GFN1-xTB (tight binding) gives tetragonal ordered AlSb0.25As0.75 (space group I-42m) (remark: without LO-TO splitting) a highest Γ-point phonon frequency of 356 1/cm.
DFT-LDA predicts that Heusler ScPd2Ga (remark: without LO-TO splitting) has a highest Γ-point phonon frequency of 244 1/cm.
DFT-LDA gives zinc-blende AlP (space group F-43m) (+1.6% isotropic strain within the (110) plane) (remark: without LO-TO splitting) a highest Γ-point phonon frequency of 436 1/cm. When unstrained AlP (zincblende, F-43m) is measured, the zone-centre TO phonon is 54.62 meV (300 K).
DFT (PBEsol) gives rutile-type SiO2 (under 2.5 GPa pressure) (remark: without LO-TO splitting) a highest Γ-point phonon frequency of 936 1/cm. Measurements on SiO2 (rutile (stishovite), P42/mnm) at ambient pressure find a highest zone-centre phonon of 967 cm⁻¹ (Raman scattering).
DFT (PBE) predicts that AgSn3 (space group I4/mmm) (remark: without LO-TO splitting) has a highest Γ-point phonon frequency of 110 1/cm.
MACE-MPA-0 (machine-learned potential) predicts that cubic CaC6 (space group Pm-3m) (remark: without LO-TO splitting) has a highest Γ-point phonon frequency of 1318 1/cm. Experiment gives CaC6 (R-3m) a highest zone-centre phonon of 1504 cm⁻¹ (polycrystal, Raman).
DFT (PBE) gives fluorite-type LaH2 (+3% isotropic strain within the (001) plane) (remark: without LO-TO splitting) a highest Γ-point phonon frequency of 919 1/cm.
PET-OMAD-S (machine-learned potential) gives tetragonal GaAl2As3 (space group I-4m2) (remark: without LO-TO splitting) a highest Γ-point phonon frequency of 375 1/cm.
PET-OMAD-S (machine-learned potential) predicts that tetragonal GaAl2P3 (space group I-4m2) (remark: without LO-TO splitting) has a highest Γ-point phonon frequency of 442 1/cm.
BLYP predicts that tetragonal PbZnS2 (space group P-4m2) (remark: without LO-TO splitting) has a highest Γ-point phonon frequency of 256 1/cm.
PET-OMAD-S (machine-learned potential) gives cubic YPtBi (space group F-43m) (remark: without LO-TO splitting) a highest Γ-point phonon frequency of 165 1/cm.
r2SCAN meta-GGA gives AlB2-type TaB2 (space group P6/mmm) (remark: without LO-TO splitting) a highest Γ-point phonon frequency of 805 1/cm.